Formula	Space group	System	Theory	Remark	Result	observed
Si5C3	P-43m	-	DFT (PBEsol)	-	shear modulus (Hill average) 111.9 GPa; Young's modulus (Hill average) 273.9 GPa; elastic constant C11 277.6 GPa; elastic constant C12 109.3 GPa; elastic constant C44 135.4 GPa	-
ordered W0.5Mo0.5O2	P2_1/c	-	LAK	doubtful: it includes the strain energy of another functional's geometry	formation energy -2.09 eV/atom	-
Ni2Ag3Cu2Ga	Pmmm	-	DFT (PBE)	-	lattice constant a 3.824 Å; lattice constant b 4.055 Å; lattice constant c 7.317 Å; density 9.335 g/cm³; mean distance to the nearest neighbour 2.621 Å; shortest distance from Cu to its first shell of neighbours 2.633 Å	-
ordered Ta0.5Nb0.5P	Pmm2	Pmm2-type order, 12% pairs of dissimilar atoms	DFT (r2SCAN)	-	energy relative to the Pmm2 order with 25% unlike pairs 0.484 meV/atom	-
ScSbSeTe2	-	sheet	DFT (r2SCAN)	doubtful	ionization energy 6.09 eV	-
Ni3Ga	Pm-3m	on the lattice of Ni3Si	DFT (PBE)	-	lowest optical phonon at the zone centre (negative if imaginary) 195.6 cm⁻¹	-
ordered Ba0.5Sr0.5HfO3	P4/mmm	-1.2% [001] uniaxial strain	DFT (PBEsol)	-	volume 13.9 Å³/atom	-
Li3LaPBi	P3m1	-	DFT (PBE)	-	formation energy -0.85 eV/atom	-
Ta4Nb2N3	Cm	+1% biaxial strain in the (001) plane	DFT (PBE)	-	density of states within about 0.2 eV of the Fermi level 0.377 states/eV per atom	-
Nb4ZrN5	Immm	-	PET-MAD-S 1.6 (machine-learned potential)	-	formation energy -1.30 eV/atom	-
Hf3Zr2CN4	Immm	+1.2% biaxial strain parallel to (001)	DFT (PBEsol)	-	density of states within about 0.2 eV of the Fermi level 0.293 states/eV per atom; energy relative to the unstrained cell 5.621 meV/atom; mean in-plane stress, positive in tension 6.412 GPa	-
Tl2Ga2SSe3	-	sheet	DFT (PBE)	doubtful	electron affinity 5.33 eV	-
ordered In0.8Ga0.2P0.4As0.6	R3m	-	DFT (PBE)	-	volume 27.2 Å³/atom	-
α-SnO	P4/nmm	-	rVV10	-	shear modulus (Hill average) 22.22 GPa; Young's modulus (Hill average) 56.10 GPa; elastic constant C11 89.70 GPa; elastic constant C12 80.38 GPa; elastic constant C13 16.35 GPa	-
Hf4NbN5	I4/mmm	+1.5% biaxial strain in the (001) plane	DFT (PBEsol)	-	strain normal to the (001) plane -0.580 %	-
Cs2PbSnI6	Pmc2_1	+1.5% biaxial strain parallel to (001)	DFT (LDA)	-	volume 41.3 Å³/atom	-
ordered Hf0.5Ti0.5SiO4	I-4m2	-	SevenNet-l3i5 (machine-learned potential)	-	volume 10.5 Å³/atom	-
PtSn4	Ccce	+0.75% biaxial strain in the (001) plane	DFT (LDA)	-	volume 23.1 Å³/atom	unstrained PtSn4 (Ccce): volume = 23.39 Å³/atom (diffraction)
ordered Cd0.25Zn0.75S0.75Te0.125Se0.125	Pm	+1% biaxial strain parallel to (100)	DFT (PBEsol)	-	longest distance from Te to its first shell of neighbours 2.600 Å; strain normal to the (100) plane -0.852 %	-
ordered Sc0.875In0.125N	C2/m	-	PET-OMAD-S (machine-learned potential)	-	volume 11.3 Å³/atom	-
H2InFeS4	Pm	-	PBE+U	-	density of states within about 0.4 eV of the Fermi level 0.320 states/eV per atom	-
rutile NiF2	-	-	MS2	-	calculated smallest direct gap 3.065 eV	band gap = 9.0 eV
ordered W0.5Mo0.5SSe	Pm	-3% biaxial strain parallel to (001)	r²SCAN+D3(BJ)	-	hole mass (harmonic mean over directions) 0.967 m_e; energy relative to the unstrained cell 30.49 meV/atom; mean in-plane stress, positive in tension -8.769 GPa	-
GaS	R-3m	-2% [1-100] uniaxial strain	HSE06@PBE	-	calculated band gap 2.24 eV	GaS (3-layer polytype, R-3m): band gap = 2.55 eV (film, room-temperature photoluminescence)
perovskite-type LaRh3B	-	+2.25% [001] uniaxial strain	DFT (PBE)	-	density of states within about 0.2 eV of the Fermi level 0.728 states/eV per atom	-
ordered ZnS0.5Se0.5	P-4m2	-	AM05	-	mean electron effective mass 0.14 m_e	-
C15 Mg2La	Fd-3m	-	DFT (r2SCAN)	-	formation energy -0.16 eV/atom	-
B2 AuZn	Pm-3m	-3.6% biaxial strain in the (001) plane	DFT (PBEsol)	-	density of states within about 0.2 eV of the Fermi level 0.237 states/eV per atom; mean Fermi velocity 15.04 10⁵ m/s; mean in-plane stress, positive in tension -0.112 GPa	-
3R-WS2	R3m	-	PBE+D3(BJ)	-	volume 17.4 Å³/atom	volume = 17.74 Å³/atom (diffraction)
α-Fe	-	-	MS2	-	net magnetic moment 2.06 μB/atom	saturation moment per atom = 2.219 μB (bcc)
Lu2V17C3	R-3m	-	DFT (PBE)	-	volume 14.1 Å³/atom	-
MgIn2GeO6	P-6m2	-	rSCAN	-	calculated band gap 0.42 eV	-